First-principles data

r2SCAN meta-GGA run on ZnMgSr (space group P-6m2), (11-20) face, 7.2 Å slab finished: vacuum work function = 3.03 eV
PET-MAD-S 1.6 (machine-learned potential) run on LuYS3 (space group Cmcm), (110) face, 7.1 Å slab finished: surface energy σ = 1.03 J/m²
DFT (PBEsol) run on PdCuSn2 (space group P-3m1), (11-20) surface, 8.2 Å film finished: surface energy σ = 1.12 J/m²
r²SCAN+D3(BJ) run on In3GaAl2Sb6 (space group Pmm2), Ge substituting for Sb (site 3 of 4), 1 in 24 finished: calculated maximum bandgap in the neighbourhood of the Fermi energy = 0.652 eV, calculated HOMO-LUMO gap = 0.000 eV
PET-MAD-S 1.6 (machine-learned potential) run on Pd2Ta (space group I4/mmm) finished: mean atomic volume = 15.8 Å^3/atom; vs experiment: Pd2Ta (Immm): volume 15.36 Å³/atom (diffraction)
r2SCAN meta-GGA run on rhombohedral graphite (C), substitutional P dopant, 1 in every 50 substituted (remark: doubtful: it includes the strain energy of another functional's geometry) finished: energy of substitution = 3.38 eV
r2SCAN meta-GGA run on SnSi7Ge8 (space group Pmm2), neutral vacancy on the Si sublattice (site 1 of 5), 32-site supercell (remark: doubtful) finished: total magnetization of the cell = 0.221 μB, largest atomic spin magnetic moment = 0.038 μB
DFT (PBEsol) run on Sc2Te3 (space group Immm), (010) surface, 8.7 Å film finished: ionisation energy = 5.03 eV
r2SCAN meta-GGA run on Zn4Mg4Ba3 (space group I-42m) finished: electronic DOS in a window of about ±0.4 eV centered on the Fermi energy = 0.786 states/eV per atom
DFT (PBEsol) run on WTa4Se10, two-dimensional crystal finished: vacuum work function = 5.32 eV
WC run on AlCuNi2 (space group Pmmm), (110) face, 6.2 Å slab finished: calculated E_gap = 0.00 eV
PBEsol+D3(BJ) run on Sn2Ga2In3 (space group C2/m), (100) face, 5.1 Å slab finished: calculated E_gap = 0.00 eV